[r2SCAN+rVV10] alpha-hafnium nitride chloride: calculated direct band gap = 2.577 eV; vs experiment: HfNCl (R-3m): smallest direct gap = 4.0 eV (powder, optical spectroscopy)
[DSH] ordered MgS0.25Se0.75 (Pm-3m), +1.6% uniaxial strain along [110], other dimensions held: calculated direct band gap = 2.965 eV